Computed values

r2SCAN gives the Fe$_{6}$NiPt$_{5}$ (001) surface (Immm) (11.2 Å film) a computed band gap of 0.00 eV.

HSE06 gives Co$_{2}$Cu$_{4}$Ni$_{5}$ (Cm) a computed band gap of 0.00 eV.

B3LYP gives CsF$_{6}$LaPb (P321) a computed band gap of 6.65 eV.

PBEsol predicts that the AlCr$_{4}$ (110) surface (I4/m) (18.1 Å film) has a computed band gap of 0.00 eV.

BLYP predicts that the BMg$_{3}$N$_{3}$ (110) surface (P4/mmm) (10.9 Å film) has a computed band gap of 0.63 eV.

MS-B86bl predicts that NbRu$_{2}$V (P4/mmm) has a computed band gap of 0.00 eV.

r2SCAN predicts that Be2Hf (P6/mmm) has a computed band gap of 0.00 eV.

HSE06 predicts that a (10$\bar{1}$0) thin film of Pt$_{2}$RuSc$_{3}$ (about 12 Å thick ({211} on the underlying cubic axes), with Ir for the outermost Pt) has a computed band gap of 0.00 eV.

HSE03 gives the (110) surface of SrYAgSSe2 (Cmcm) (11.8 Å film) a computed band gap of 2.37 eV.

HISS gives Ti6AuAs2 (P-62m) a computed band gap of 0.00 eV.

r2SCAN predicts that Au$_{7}$In$_{6}$Sb$_{2}$ (P$\bar{3}$m1) has a computed band gap of 0.00 eV.

r2SCAN predicts that the FeGa$_{3}$Sc$_{4}$ (110) surface (P4/mmm) (6.8 Å film) has a computed band gap of 0.00 eV.

HISS gives the MgO$_{3}$Zn$_{2}$ (110) surface (C222$_{1}$) (8.6 Å film) a computed band gap of 3.75 eV. Experiment gives MgO3Zn2 (alloy, P63mc) a band gap of 3.99 eV (film, optical transmission).

HSE06 gives AlNZr$_{2}$ (R$\bar{3}$m) a computed band gap of 0.00 eV.

HSE06 predicts that the Ag$_{3}$Au$_{2}$Pd$_{2}$ (110) surface (C2/m) (3.7 Å film) has a computed band gap of 0.00 eV.

HSE06+D3 predicts that an isolated sheet of α-I$_{2}$Zr (P2$_{1}$/m) (4 layers) has a computed band gap of 0.69 eV. Experimentally, bulk I2Zr (α (β-MoTe2 type), P21/m) has a band gap of 0.1 eV (approximate, electrical).